Simulation summary

| formula | symmetry | lab value | method | remark | total magnetic moment per atom [μB per atom] |
|---|---|---|---|---|---|
| Co3Lu | R-3m | - | BEEF-vdW | - | 0.95 |
| hexavanadium tridecaoxide | C2/m | - | r2SCAN0 | - | 0.21 |
| GdRh2Si2 | I4/mmm | - | optB86b-vdW | in its own antiferromagnetic order | 0.00 |
| Cu12Sb4S13 | I-43m | - | PBE+D3 | - | 0.00 |
| Cu4O3 | I41/amd | - | rVV10 | in its own antiferromagnetic order | 0.00 |
| Bi4Ce3Pd3 | I-43d | - | r²SCAN | - | 0.09 |
| iron(II) bromide | P-3m1 | saturation moment per atom = 1.416 μB (in a saturating field, 4.2 K, magnetization above the metamagnetic transition at 3.15 T) | revTPSS | in its own antiferromagnetic order | 0.00 |
| GdH2NO5 | P21 | - | BLYP | in its own antiferromagnetic order | 0.00 |
| B2 GaRu | Pm-3m | - | HSE06 | - | 0.00 |
| nickel orthotellurate | R3 | - | PBE0 | in its own antiferromagnetic order | 0.00 |
| half-Heusler CoSnTi | - | saturation moment per atom = 0.119 μB (C1_b half-Heusler) | PBEsol | - | 0.22 |
| CeClO4W | Pc | - | PBEsol | - | 0.13 |
| α-IrV | Cmmm | - | vdW-DF-cx | - | 0.00 |
| UB2 | P6/mmm | - | rev-vdW-DF2 | - | 0.00 |
| manganese germanium diphosphide | I-42d | - | r2SCANh | in its own antiferromagnetic order | 0.00 |
| monoclinic Ni3Ta | - | - | OFR2 | - | 0.00 |
| hexagonal cerium(III) oxide | - | - | PBE | - | 0.40 |
| orthoferrite YbFeO3 | Pnma | saturation moment per atom = 0.009 μB (orthoferrite, in a saturating field, weak ferromagnetic moment of canted antiferromagnet) | PBE | - | 0.75 |
| barium manganite | P63mc | - | HSEsol | in its own antiferromagnetic order | 0.00 |
| rock salt cerium nitride | - | - | PBEsol | - | 0.00 |
| ferberite (iron tungstate) | P2/c | - | r2SCAN+D3 | D3 may have made this false; in its own antiferromagnetic order | 0.00 |
| dicobalt boride | I4/mcm | saturation moment per atom = 0.507 μB (Al2Cu type, bulk magnetic measurements) | r²SCAN | - | 0.89 |
| Ga4Mn | Im-3m | - | rVV10 | in its own antiferromagnetic order | 0.00 |
| corundum-type vanadium sesquioxide | - | - | optB88-vdW | in its own antiferromagnetic order | 0.00 |
| calcite-type cobalt carbonate | - | - | r2SCAN+U | in its own antiferromagnetic order | 0.00 |
| chromium | Im-3m | - | vdW-DF-cx | in its own antiferromagnetic order | 0.00 |
| orthorhombic chromium arsenide | - | CrAs (zincblende, F-43m): saturation moment per atom = 1.5 μB (film, 300 K, epitaxial on GaAs(001), field in plane, SQUID magnetometry) | revPBE+D3 | in its own antiferromagnetic order | 0.00 |
| β-pyrochlore O6Os2Rb | - | - | revPBE+D3 | - | 0.00 |
| chalcopyrite AgFeSe2 | I-42d | - | revPBE | in its own antiferromagnetic order | 0.00 |
| GdRh | Pm-3m | GdRh (phase not stated): saturation moment per atom = 3.3 μB (4.2 K) | revPBE | - | 3.51 |
| Au2V | Cmcm | - | r2SCANh | in its own antiferromagnetic order | 0.00 |
| europium(III) tungstate | C2/c | - | BLYP | - | 0.71 |